Simulation summary

According to r2SCAN, hexagonal Zr₆CoBi₂ (#189) has a formation enthalpy of -0.40 eV per atom.
According to r²SCAN+rVV10, the (001) surface of K2CoCr4O14·2H2O (P-1) has a semi-local DFT electron affinity (EA) of 5.07 eV and an ionization energy (IE) calculated with a semilocal XC functional of 6.25 eV.
According to HSE06+D3, trigonal Sb₄SiSe₇ (#164) has a formation enthalpy of -0.20 eV per atom.
In the lab, Nb6C5 (C2/m) shows a volume of 12.00 Å³/atom (diffraction). According to r2SCAN, monoclinic Nb₆C₅ has an average volume per atom of 12.2 Å3/atom.
According to r2SCAN, tetragonal Y₅SnTe₄ (#87) has a net spin moment of 0.00 μ_B/atom.
At the r2SCAN level, Ba6Ru3O14 (P3) shows a theoretical density of 5.43 g cm⁻³, a formation energy ΔEcp relative to the most competing phases of 99 meV/atom, a crystal binding energy relative to isolated atoms of 5.22 eV per atom and a total DOS at the Fermi energy of 0.39 per eV per atom.
According to r²SCAN+rVV10, orthorhombic Cu₂BeSnTe₄ (#31) has a theoretical density of 5.98 g cm⁻³, a formation energy ΔEcp relative to the most competing phases of 28 meV/atom and a crystal binding energy relative to isolated atoms of 3.42 eV per atom.
At the r2SCAN level, a dilute Sn dopant in monoclinic FeCo₃B₄ (#6) shows a Sn solution energy E_sol of 4.32 eV, a solution energy of Sn referenced to its chemical potential at saturation of 4.32 eV and a lattice volume change per dissolved tin atom of 9.3 Å3.
According to RPBE, the (210) surface of BiNiSe (P213) (no spin) has a surface formation energy of 0.37 J m⁻².
According to r²SCAN+rVV10, a (210)-oriented tetragonal Hf₂NbGe₂ surface (#127) has an E_vac − EF of 4.19 eV.
According to r²SCAN+rVV10, the (112) surface of CaAuIn (Pnma) has an E_vac − EF of 3.71 eV.
According to the study of a defect (r²SCAN, against HSE06's band edges), a substitutional Sb impurity at the Si site in wurtzite SiC has a mid-gap defect formation energy in the most favourable chemical-potential limit of 3.17 eV.
At the r²SCAN+rVV10 level, the (110) surface of NdNb2O6F (Imma) (atoms: as cut) (remark: 4f levels left out) shows an ionization energy (IE) calculated with a semilocal XC functional of 8.45 eV and a semi-local DFT electron affinity (EA) of 5.48 eV.
According to r2SCAN, the (0001) surface of LiRhTe2 (P-3m1) has a r2SCAN-calculated energy of nondissociative adsorption of H₂O of -0.74 eV.
At the HSE06 level, tetragonal CuCd₂GaTe₄ (#121) shows a calculated bandgap energy of 1.29 eV.
According to r2SCAN, a (211)-oriented orthorhombic SrIn₂S₄ surface (#74) has a surface formation energy of 0.25 J m⁻².
According to HSE06, tetragonal ordered Mg₀.₅Hg₀.₂₅Zn₀.₂₅S (#121) has a calculated bandgap energy of 2.80 eV.
As measured, CsGeTaS5 (triclinic) has a band gap of 1.99 eV. At the r2SCAN level, triclinic CsGeTaS₅ (#2) shows a calculated bandgap energy of 1.76 eV.
According to G0W0 from r²SCAN, orthorhombic SrGeSe₂ (#26) (start: r²SCAN) has a minimum direct band gap Eg (G0W0 on r2SCAN) of 1.35 eV and a G₀W₀/r²SCAN gap difference Eg(direct) − Eg(fundamental) of 0.03 eV.
According to PBE0, monoclinic Ba₁₅CdO₄F₂₄ (#8) has a theoretical density of 4.81 g cm⁻³ and a formation energy ΔEcp relative to the most competing phases of 59 meV/atom.
According to RPBE, a (112̄0)-oriented trigonal ordered Mg₀.₅Zn₀.₅Se₀.₅S₀.₅ surface (#156) has a RPBE-calculated hydrogen adsorption energy ΔE_H* of 1.81 eV.
At the a fit to the RPA's screening (on r²SCAN's bands) level, AgHg2GaTe4 (I-42m) shows an inverse screening length of 1.12 Å⁻¹.
According to r2SCAN, the (113) surface of Cu15Au4Ge (P4/mmm) has a surface formation energy of 1.38 J m⁻².
At the r²SCAN+rVV10 level, Mg4Pd5Sb4 (P-43m) shows a net spin moment of 0.00 μ_B/atom.
At the r2SCAN level, a (201̄)-oriented monoclinic Hf₂Ni₇ surface (#12) (nonmagnetic calculation) shows a surface formation energy of 2.38 J m⁻².
According to r²SCAN+rVV10, orthorhombic Rb₂Zn₃SiAs₄ (#72) has an average volume per atom of 23.9 Å3/atom.
According to r²SCAN+rVV10, cubic Lu₂IrAg (#225) has a calculated bandgap energy of 0.00 eV.
According to r²SCAN+rVV10, NaPaO3 (Pm-3m) has a B0 of 146 GPa.
According to r2SCAN, tetragonal Ti₈NiCu₃ (#123) has a theoretical density of 5.82 g cm⁻³, a formation energy ΔEcp relative to the most competing phases of 0 meV/atom, a crystal binding energy relative to isolated atoms of 4.64 eV per atom and a total DOS at the Fermi energy of 0.54 per eV per atom.
At the r²SCAN+rVV10 level, monoclinic Pb₇Bi₄Se₁₃ (#12) shows a B0 of 45 GPa.
At the PBEsol level, PdGa5 (I4/mcm) shows a B0 of 87 GPa.
According to r2SCAN, tetragonal SrRh₂SnSb (#129) has a calculated bandgap energy of 0.00 eV.